Calculated properties

Compound	Symmetry	Case	experiment	Theory	Volume [Å³ per atom]
LaCuGe	P-6m2	-	-	DFT (r2SCAN)	22
Pb5HgS6	#12	-	-	DFT (r2SCAN)	26
CaAu2Se2	#164	-	-	PET-OMAD-S (machine-learned potential)	24
ScAl6GaN8	#156	under uniaxial strain of +1.2% in the [0001] direction	-	DFT (r2SCAN)	11
perovskite KZnF3	Pm-3m	-	volume = 13.29 Å³/atom (diffraction)	DFT (PBEsol)	13
La8Ga6AlTl	#42	-	-	PET-MAD-S 1.6 (machine-learned potential)	29
PbCd4Se5	#82	-	-	r²SCAN-L	31
C6H12N2PdS4	#2	3 GPa	-	rVV10	10
carbon dioxide (CO2)	#15	-	CO2 (Pa-3): volume = 14.82 Å³/atom (150 K, diffraction)	r²SCAN+D3(BJ)	15
RuZrNbN2	R3m	-1% uniaxial strain along [0001]	-	MACE-MPA-0 (machine-learned potential)	12
Cu2ZnSi2	#12	-	-	DFT (PBEsol)	14
CaN6	#70	-1.2% biaxial strain parallel to (100)	-	DFT (PBEsol)	13